| Crystal | Symmetry | Case | Functional | Remark | Result | experimental value |
|---|---|---|---|---|---|---|
| Y$_{3}$AlSi$_{6}$N$_{8}$O$_{6}$ | Cm, No. 8 | - | PBE | - | theoretical band gap 2.44 eV | - |
| Tl$_{2}$SrGeI$_{6}$ | P4/mmm, No. 123 | under 1.5 GPa | PBE | - | theoretical smallest direct gap 1.113 eV | - |
| YNiSi3 | Cmmm | - | LAK | - | volume 16.5 Å³/atom | YNiSi3 (Amm2): volume = 16.59 Å³/atom (diffraction) |
| La2ScTiO6 | P4/mmm | on the lattice of La2ScAlO6 | PBE | - | magnetic moment 0.04 μB/atom | - |
| TiW | Pm-3m, No. 221 | uniaxial strain ε = -2.4% along [111] | PBE | - | lattice constant a 3.173 Å; density 12.05 g/cm³; mean distance to the nearest neighbour 2.686 Å; shortest distance from W to its first shell of neighbours 2.686 Å; longest distance from W to its first shell of neighbours 2.768 Å; mean transverse strain 0.957 % | - |
| WNbS2Te2 | P3m1 | -2% uniaxial strain along [11-20] | rev-vdW-DF2 | - | volume 22.6 Å³/atom | - |
| RuSi2 | Fm-3m | - | LDA | - | volume 14.8 Å³/atom | - |
| ordered GaSe$_{0.5}$S$_{0.5}$ | P-3m1, No. 164 | P-3m1 site ordering, fraction of unlike pairs = 0% | MACE-MPA-0+D3(BJ) (machine-learned potential) | - | energy relative to the P-6m2 order -4.118 meV/atom | - |
| NaCl-type yttrium monoselenide | - | biaxially strained by -1% in the (001) plane | PBEsol | - | density 6.181 g/cm³; mean distance to the nearest neighbour 2.814 Å; shortest distance from Y to its first shell of neighbours 2.814 Å; longest distance from Y to its first shell of neighbours 2.848 Å; strain normal to the (001) plane 0.220 % | - |
| wurtzite zinc oxide | - | - | PBE | - | volume 12.4 Å³/atom | volume = 11.90 Å³/atom (293 K, diffraction) |
| InGa2As3 | P3m1 | - | PBEsol | - | formation energy -0.24 eV/atom | - |
| Ge2SbGaTe5 | P3m1 | - | rev-vdW-DF2 | - | lattice constant a 4.200 Å; lattice constant c 16.66 Å; density 6.359 g/cm³; mean distance to the nearest neighbour 2.928 Å | - |
| ordered In0.2Ga0.2Al0.6P | Imm2, No. 44 | in the InGaAl3As5 lattice | revPBE+D3(BJ) | - | electron effective mass 0.12 m_e | - |
| YZrS$_{2}$ | R-3m, No. 166 | under 9 GPa | PBE | - | change in volume -6.699 % | - |
| scandium aluminate | R3c, No. 161 | uniaxial strain ε = +2% along [1-100] | MACE-MPA-0+D3(BJ) (machine-learned potential) | - | energy relative to the unstrained cell 3.377 meV/atom; uniaxial stress, positive in tension 5.550 GPa | - |
| CoFe$_{3}$B$_{2}$ | Fmm2, No. 42 | - | MACE-MPA-0 (machine-learned potential) | - | bulk modulus 233 GPa | - |
| GaAl$_{2}$Sb$_{3}$ | P3m1, No. 156 | - | PET-OMat-S (machine-learned potential) | - | volume 30.2 Å³/atom | - |
| CuCo | P-6m2, No. 187 | - | PBE | - | elastic constant C13 84.41 GPa; elastic constant C33 280.5 GPa; elastic constant C44 43.90 GPa; largest spin moment on one atom 1.590 μB; Drude plasma energy (in the basal plane) 6.741 eV; resistivity times mean free path, ρλ (mean over directions) 6.584 10⁻¹⁶ Ω m² | - |
| HfZrSe4 | - | sheet, +3% uniaxial strain along a shortest lattice vector | PBEsol | - | transverse strain in the plane -0.607 % | - |
| Mn$_{2}$FeNi | P4mm, No. 99 | uniaxial strain ε = +4.5% along [100] | SevenNet-l3i5 (machine-learned potential) | - | volume 11.0 Å³/atom | - |
| CoNiAl2 | Pm | - | PBE | - | magnetic moment 0.08 μB/atom | - |
| Sn3MgO4 | Amm2 | +1.6% biaxial strain in the (001) plane | PBE+D3(BJ) | - | static dielectric constant 16.3 | - |
| h-BN | P63/mmc | -2.25% biaxial strain in the (0001) plane, other dimensions held | rev-vdW-DF2 | - | electron effective mass 0.53 m_e | - |
| BaMnPbBi | Imm2, No. 44 | - | PBE | - | longest distance from Ba to its first shell of neighbours 4.063 Å | - |
| rutile tin dioxide | - | uniaxially strained by +2% along [001], zero transverse strain | LDA | - | lowest optical phonon at the zone centre (negative if imaginary) 71.99 cm⁻¹ | - |
| GdPtSn2 | P4/mmm | - | PBEsol | - | density of states within about 0.2 eV of the Fermi level 0.609 states/eV per atom; spin polarisation near the Fermi level -17.68 %; largest spin moment on one atom 6.773 μB | - |
| RuCo$_{2}$Ni$_{2}$Si$_{10}$ | R3m, No. 160 | uniaxially strained by +3% along [1-100], zero transverse strain | PBEsol | - | mean distance to the nearest neighbour 2.321 Å; shortest distance from Co to its first shell of neighbours 2.269 Å; longest distance from Co to its first shell of neighbours 2.379 Å | - |
| ZrSiC$_{2}$ | P3m1, No. 156 | biaxially strained by +1.6% in the (0001) plane | PET-OMat-S (machine-learned potential) | - | volume 13.8 Å³/atom | - |
| In4SSe5 | - | sheet | PBE | - | ionization potential 6.21 eV | - |
| Ba$_{2}$ZnBi$_{2}$ | Ibam, No. 72 | biaxially strained by -1.5% in the (010) plane | MACE-MPA-0 (machine-learned potential) | - | volume 37.7 Å³/atom | unstrained Ba2ZnBi2 (Ibam): volume = 36.96 Å³/atom (200 K, diffraction) |
| SnSi3Ge4 | P-43m | -2% biaxial strain in the (001) plane | MACE-MPA-0 (machine-learned potential) | without LO-TO splitting | highest zone-center phonon 316 cm-1 | - |
| Cd$_{2}$Ge$_{2}$N$_{3}$Cl$_{3}$ | R3, No. 146 | - | PBEsol+D3 | doubtful: it includes the strain energy of another functional's geometry | formation energy -0.31 eV/atom | - |